Calculated properties

crystal & space group & system & experiment & method & formation energy [eV per atom] \\
\hline
CsInSe2 & I-42d & - & - & r2SCANh & -1.13 \\
LiNdO$_2$ & No. 59 & - & - & DFT-r2SCAN & -3.00 \\
LiMoN$_2$ & No. 160 & - & LiMoN2 (R3): formation enthalpy = -390 kJ/mol, or -1 eV/atom (high-temperature calorimetry) & DFT-r2SCAN & -0.62 \\
Co2V2O7 & C2/m & - & - & r2SCAN+U & -1.98 \\
Ag$_3$AuBr$_6$ & No. 10 & - & - & HSEsol & -0.30 \\
RbLaV2O6 & P4/mmm & - & - & r2SCAN+U & -2.78 \\
Fe$_7$O$_9$F$_3$ & No. 1 & - & - & r2SCAN+U & -1.86 \\
U$_2$Pt$_2$In & No. 127 & - & - & DFT-r2SCAN & -0.80 \\
Li$_2$Ni$_3$Si & No. 194 & - & - & DFT-r2SCAN & -0.27 \\
Na$_2$Nb$_3$SbO$_{11}$ & No. 12 & no spin & - & DFT-r2SCAN & -2.49 \\
Li$_5$BO$_4$ & No. 59 & - & - & r2SCAN+rVV10 & -2.27 \\
YScSi$_2$ & No. 38 & - & - & DFT-r2SCAN & -0.85 \\
KN$_3$ & No. 123 & - & KN3 (I4/mcm): formation enthalpy = -1.4 kJ/mol (298 K) & DFT-r2SCAN & -0.17 \\
NiMnO3 & P212121 & - & - & r2SCAN+rVV10 & -1.64 \\
Cs2HgNiBr6 & P-6m2 & - & - & DFT-r2SCAN & -1.22 \\
TaNS & No. 156 & - & - & r2SCAN+rVV10 & -1.13 \\
K$_4$(CO$_3$)(O$_2$) & No. 4 & - & - & DFT-PBEsol & -1.52 \\
Lu$_3$O$_3$(BO$_3$) & No. 36 & - & - & DFT-PBE & -3.18 \\
Ra$_2$AcPaO$_6$ & No. 225 & - & - & DFT-r2SCAN & -3.42 \\
Si5O7Cl6 & C2 & - & - & DFT-r2SCAN & -2.35 \\
NaW$_2$O$_6$ & No. 71 & - & - & r2SCAN+U & -2.22 \\
Sr$_2$OTe & No. 129 & - & - & r2SCAN+rVV10 & -2.54 \\
Li$_2$RhIn & No. 47 & - & - & r2SCAN+rVV10 & -0.33 \\
SrYPt4Si4 & P4mm & - & - & DFT-r2SCAN & -1.07 \\